HSEsol predicts that CGe₇Si₅Sn₃ in Cm has a density of states within about 0.4 eV of the Fermi level of 0.050 states/eV per atom.

DFT-LDA gives Sc8SnGe3Se4 in R-3m a density of states within about 0.4 eV of the Fermi level of 0.317 states/eV per atom.

DFT (PBEsol) gives the (100) face of Ag₃Mg₄ in I4/mmm (5.0 Å film) a work function of 3.7 eV.

DFT (r2SCAN) predicts that Ga substituting for Co in MnRhCoSi in F-43m (1 in 8) has a density of states within about 0.4 eV of the Fermi level of 0.251 states/eV per atom, a spin polarisation near the Fermi level of 73.36 %, a net spin moment of the cell of 40 μB and a largest spin moment on one atom of 3.578 μB.

DFT-LDA predicts that cubic calcium metagermanate perovskite in Pm3̄m has a longitudinal speed of sound in a polycrystal of 8.592 km/s, a transverse speed of sound in a polycrystal of 5.055 km/s and an elastic Debye temperature of 770.3 K. Measurements on CaGeO3 (perovskite, Pnma) find a longitudinal speed of sound of 8.15 km/s and a transverse speed of sound of 4.59 km/s (isotropic aggregate).

r²SCAN+SOC gives an Y substitutional on La in LaPdSi in P2₁3 (1 in 8) a density of states within about 0.4 eV of the Fermi level of 0.487 states/eV per atom.

DFT (PBEsol) predicts that Ca₂Pb₄Se₃Te₃ in Pmmm has a formation energy of -0.9 eV/atom.

MN15-L predicts that Ge in R-3m (remark: doubtful: the k-mesh, or the interpolation on it, may be too coarse) has a density of states within about 0.4 eV of the Fermi level of 0.529 states/eV per atom.

hybrid DFT (HSE06) predicts that a neutral Se-on-Bi antisite in NiBiSe in P213 (24-atom cell) has a density of states within about 0.4 eV of the Fermi level of 0.416 states/eV per atom.

optB88-vdW predicts that a neutral Mg-on-Mo antisite in Mg3MoO6 in R3 (70-atom cell, from the pure elements) (remark: doubtful: it includes the strain energy of another functional's geometry) has a formation energy of 7.6 eV.

rVV10 predicts that LiN₄NbSc₂ in Fmm2 has a theoretical widest gap near the Fermi level of 0.719 eV and a theoretical gap between filled and empty levels of 0.719 eV.

DFT (PBEsol) gives the (101̄0) face of AuMg₄Zn₃ in R3̄m (5.3 Å film) a theoretical band gap of 0.0 eV.

DSH gives As₅AuSr₈ in I4̄ a theoretical widest gap near the Fermi level of 1.650 eV and a theoretical gap between filled and empty levels of 1.650 eV.

DFT (r2SCAN) gives Bi substituting for Ni (site 1 of 2) in BaNi4O8 in R-3m (25% Bi) a lattice constant a of 5.982 Å, a lattice constant c of 19.08 Å, a mean distance from the doped site to its 6 nearest neighbours of 2.098 Å and a change in volume per atom of 11.64 %.

HISS gives a thin film exposing the (101̄0) face of Pt₂SnY (about 12 Å thick, with Au for the outermost Pt) a theoretical band gap of 0.0 eV.

GW (G0W0 from r²SCAN) predicts that a Fe substitutional on Al (6-fold site) in sillimanite (Al₂O₅Si) (1 in 8) has a theoretical widest gap near the Fermi level of 4.844 eV and a theoretical gap between filled and empty levels of 4.844 eV. In the lab, undoped Al2O5Si (Pnma) shows a band gap of 9.1 eV (single crystal, XPS valence edge plus core-level electron energy loss onset).